First-principles data

According to r²SCAN shifted to the HSE06 gap, rhombohedral Al2BaBi2O7 [R32, No. 155] has an index of refraction at 589 nm for light polarized perpendicular to the c-axis of 1.93 and a refractive index at 589 nm for light polarized along c of 1.85.
According to r2SCAN, ZrNi4 [Imma] has a N(EF) of 0.50 per eV per atom.
At the r²SCAN+rVV10 level, monoclinic C4H12Cl2FeO4 [P2_1/c, No. 14] shows a second-order elastic constant C44 of 12.4 GPa, a second-order elastic constant C55 of 7.2 GPa, a second-order elastic constant C66 of 12.2 GPa, a second-order elastic constant C15 of -3.2 GPa, a second-order elastic constant C25 of -5.5 GPa and a second-order elastic constant C35 of -5.1 GPa.
According to r2SCAN, Ca5LaPd6 [Cmmm] has an absorptive part of the interband relative permittivity at 0.5 eV of 47, an absorptive part of the interband relative permittivity at 0.75 eV of 46, an absorptive part of the interband relative permittivity at 1 eV of 41, an absorptive part of the interband relative permittivity at 1.25 eV of 30, an absorptive part of the interband relative permittivity at 1.5 eV of 23 and an absorptive part of the interband relative permittivity at 2 eV of 10.
According to r²SCAN+rVV10, monoclinic C3H9Cl2CuNO2 [P2_1/c, No. 14] has an atomic volume of 10 Å3/atom. Experimentally, it has a volume of 11.07 Å³/atom (273 K, diffraction).
According to r2SCAN, tetragonal AgRuTi4 [P4/mmm, No. 123] has a nearest-neighbour bond length d(Ti–Ru) of 2.64 Å, a dNN(Ti–Ti) of 2.81 Å and a nearest-neighbour bond length d(Ti–Ag) of 2.90 Å.
At the r²SCAN+U level, orthorhombic FeO4SnZn [Imma, No. 74] shows a magnetization M of 0.0 μB/atom.
According to r²SCAN+rVV10 shifted to the HSE06 gap, monoclinic Ho2K2S6U [C2/m, No. 12] (remark: 4f levels left out) has an energy at which direct absorption first reaches 1 per micrometre of 2.86 eV, a calculated absorption threshold measured from the band-gap energy of 0.03 eV, an energy at which direct absorption first reaches 10 per micrometre of 4.59 eV, an α_dir(589 nm) of 0.00 per μm and an ideal PCE at 0.5 μm absorber thickness (direct transitions only) of 3.3 %.